Task: estimate the DFT-LDA result for Zn3Al (P-6m2) (remark: doubtful).
Answer: mean Fermi speed 9.427 10⁵ m/s

Task: estimate the PET-OMAD-S (machine-learned potential) result for TaNb2AsP2 (Imm2).
Answer: average volume per atom 16.1 Å³/atom

Q: What does DFT (PBEsol) give for BiLiSr (I41md)?
A: The polycrystalline shear modulus in the Voigt-Reuss-Hill approximation is 18.50 GPa, the Young's modulus (Voigt–Reuss–Hill average) is 46.12 GPa, the elastic constant C11 is 65.15 GPa, the elastic constant C12 is 10.16 GPa and the elastic constant C13 is 13.46 GPa.

Q: What does r2SCAN meta-GGA give for Fe5V3 (R32) (lattice fixed to that of Mn3Fe5) (remark: doubtful)?
A: The lowest optical phonon frequency at Γ (imaginary shown as negative) is 129.6 cm-1.

Q: What does r2SCAN meta-GGA give for Sn3Pb3S2Se4 (P-3m1) (uniaxial strain ε = +0.75% along [1-100])?
A: The lowest optical phonon frequency at Γ (imaginary shown as negative) is -46.80 cm-1.

Task: estimate the r2SCAN meta-GGA result for Sn8PbSi (I-4).
Answer: formation energy 0.07 eV atom⁻¹

Q: What does HISS give for VTi2Si3 (Amm2) (under 4 GPa pressure)?
A: The average volume per atom is 13.3 Å³/atom.

Q: What does PET-OMat-S (machine-learned potential) give for Cu2AuIn2 (P3m1)?
A: The lowest optical phonon frequency at Γ (imaginary shown as negative) is 51.37 cm-1.

When unstrained SnS (Pnma) is measured, the thermal conductivity is 2.42 W/(m K) (single crystal, 300 K, light flash and DSC).
Task: estimate the r2SCAN meta-GGA result for α-SnS (Pnma) (+1% biaxial strain in the (100) plane).
Answer: lowest optical phonon frequency at Γ (imaginary shown as negative) 39.40 cm-1, Tr(κ_L)/3 at 300 K 2.520 W m⁻¹ K⁻¹ and average κ_L at 300 K (isotopically pure) 2.584 W m⁻¹ K⁻¹

Q: What does DFT (PBEsol) give for Au4Ga3 (I4/mmm)?
A: The mean density of states in a window of roughly ±0.2 eV centred on E_F is 0.225 states/eV per atom.

Task: estimate the PET-OMAD-S (machine-learned potential) result for ZnSiN2 (I-42d).
Answer: bulk modulus B_0 202 GPa

Task: estimate the r2SCAN+D3(BJ) result for GeAsSe (Pnna) ([010] axis strained by +2.25%, remaining dimensions unchanged) (remark: without LO-TO splitting).
Answer: top zone-centre optical mode 319 cm-1